DFT results

| compound | space group | system | functional | result | expt. |
|---|---|---|---|---|---|
| zinc-blende InSb | F-43m | - | GGA-PBE | a 6.629 Å; mass per unit volume 5.394 g/cm3; average nearest-neighbour interatomic distance 2.870 Å; minimum interatomic distance 2.870 Å | a = 6.5 Å (single crystal), density = 5.775 g/cm³ (cubic, 300 K) |
| HfTi$_{2}$NbN$_{4}$ | #156 | bismuth replacing titanium (site 1 of 2), on 1 of 8 sublattice sites | GGA-PBE | a 3.055 Å; unit-cell parameter c 10.76 Å; average of the 6 shortest interatomic distances from the doping site 2.368 Å; ΔV$_{atom}$/V$_{atom}$ 4.250 % | - |
| Pb$_{3}$Si$_{2}$C | #119 | - | r²SCAN | a 4.181 Å; unit-cell parameter c 17.87 Å | - |
| Nb$_{2}$CN | #6 | boron replacing carbon (site 1 of 4), doped with 12.5% boron | r²SCAN | a 6.304 Å; b lattice parameter 3.154 Å; unit-cell parameter c 8.945 Å; average of the 6 shortest interatomic distances from the doping site 2.257 Å; ΔV$_{atom}$/V$_{atom}$ 0.529 % | - |
| GaAl$_{2}$Sb$_{3}$ | #119 | germanium replacing antimony (next to 4 Al), on 1 of 15 sublattice sites | r²SCAN | a 4.351 Å; unit-cell parameter c 18.32 Å; average of the 4 shortest interatomic distances from the doping site 2.475 Å; ΔV$_{atom}$/V$_{atom}$ -1.519 % | - |
| Mo$_{4}$SSe$_{4}$Te$_{3}$ | #156 | - | rev-vdW-DF2 | a 3.370 Å; unit-cell parameter c 26.57 Å | - |
| WMoTe4 | P-6m2 | I substituting for Te (next to 3 W), 1 in 16 | rev-vdW-DF2 | a 3.531 Å; unit-cell parameter c 14.06 Å; average of the 3 shortest interatomic distances from the doping site 2.779 Å; ΔV$_{atom}$/V$_{atom}$ -0.437 % | - |
| ordered CoGe$_{0.25}$Si$_{0.75}$ | #146 | - | GGA-PBE | a 6.335 Å; unit-cell parameter c 7.818 Å | - |
| CaMgF4 | Cmmm | Ag substituting for Mg, 1 in 4 | GGA-PBE | a 6.982 Å; b lattice parameter 7.161 Å; unit-cell parameter c 3.436 Å; average of the 6 shortest interatomic distances from the doping site 2.299 Å; ΔV$_{atom}$/V$_{atom}$ 3.671 % | - |
| wurtzite CdTe | P63mc | Ga substituting for Cd, 25% Ga | r²SCAN | a 4.680 Å; unit-cell parameter c 7.309 Å; average of the 4 shortest interatomic distances from the doping site 2.760 Å; ΔV$_{atom}$/V$_{atom}$ -1.796 % | - |
| α-Si$_{3}$N$_{4}$ | - | aluminum replacing silicon (site 1 of 2), on 1 of 12 sublattice sites | GGA-PBE | a 7.861 Å; unit-cell parameter c 5.668 Å; average of the 4 shortest interatomic distances from the doping site 1.847 Å; ΔV$_{atom}$/V$_{atom}$ 1.577 % | - |
| NaYBi | #139 | - | GGA-PBEsol | a 4.776 Å; unit-cell parameter c 16.64 Å; mass per unit volume 5.617 g/cm3; average nearest-neighbour interatomic distance 3.203 Å; minimum interatomic distance 3.199 Å | - |
| CdB$_{4}$Sn | #47 | - | r²SCAN | a 3.154 Å; b lattice parameter 4.062 Å; unit-cell parameter c 5.463 Å | - |
| CdHg$_{2}$STe$_{2}$ | #156 | - | GGA-PBE | a 4.531 Å; unit-cell parameter c 11.12 Å; mass per unit volume 6.723 g/cm3; average nearest-neighbour interatomic distance 2.733 Å; minimum interatomic distance 2.606 Å | - |
| GeBiSbTe4 | R3m | - | rev-vdW-DF2 | a 4.325 Å; unit-cell parameter c 41.18 Å; mass per unit volume 6.823 g/cm3; average nearest-neighbour interatomic distance 3.030 Å; mean spacing of neighbouring layers 13.73 Å | - |
| beta-tin Si | I41/amd | - | GGA-PBEsol | a 4.764 Å; unit-cell parameter c 2.646 Å | - |
| Ga$_{5}$AlN$_{3}$P$_{3}$ | #156 | - | r²SCAN | a 3.505 Å; unit-cell parameter c 17.34 Å | - |
| ilmenite-type CdSnO$_{3}$ | - | - | GGA-PBEsol | a 5.493 Å; unit-cell parameter c 14.99 Å; mass per unit volume 7.098 g/cm3; average nearest-neighbour interatomic distance 2.095 Å; average bond length from Cd to its 6 closest atoms 2.344 Å | a = 5.454, c = 14.968 Å (ilmenite); CdSnO3 (perovskite type, Pnma): density = 7.615 g/cm³ (X-ray cell volume) |
| low cristobalite (SiO$_{2}$) | - | gallium replacing silicon, doped with 12.5% gallium | GGA-PBE | a 5.183 Å; unit-cell parameter c 7.161 Å; average of the 4 shortest interatomic distances from the doping site 1.833 Å; ΔV$_{atom}$/V$_{atom}$ 4.350 % | - |
| Mg$_{4}$SnGeSi$_{2}$N$_{8}$ | #1 | antimony replacing silicon (site 1 of 2), on 1 of 4 sublattice sites | r²SCAN | a 5.177 Å; b lattice parameter 5.651 Å; unit-cell parameter c 6.630 Å; average of the 4 shortest interatomic distances from the doping site 2.085 Å; ΔV$_{atom}$/V$_{atom}$ 4.065 % | - |
| TaSe$_{2}$ | - | sheet | GGA-PBE | a 3.472 Å; out-of-plane distance between the outermost atoms 3.354 Å | - |
| Ag$_{2}$CuAl | #119 | - | GGA-PBEsol | a 3.856 Å; unit-cell parameter c 7.994 Å; mass per unit volume 8.555 g/cm3; average nearest-neighbour interatomic distance 2.727 Å; minimum interatomic distance 2.727 Å | - |
| monoclinic HfO$_{2}$ | #14 | - | GGA-PBEsol | a 5.078 Å; b lattice parameter 5.157 Å; unit-cell parameter c 5.246 Å; mass per unit volume 10.32 g/cm3; average nearest-neighbour interatomic distance 2.065 Å; cell angle beta (conventional cell) 99.65 degrees | a = 5.116, b = 5.172, c = 5.295 Å (on the paper's own axes), density = 10.108 g/cm³ (monoclinic, baddeleyite type, 298 K, X-ray density) |
| LiMg$_{2}$Ga | #225 | indium replacing lithium, on 1 of 8 sublattice sites | DFT-LDA | a 6.577 Å; average of the 8 shortest interatomic distances from the doping site 2.885 Å; ΔV$_{atom}$/V$_{atom}$ 2.205 % | - |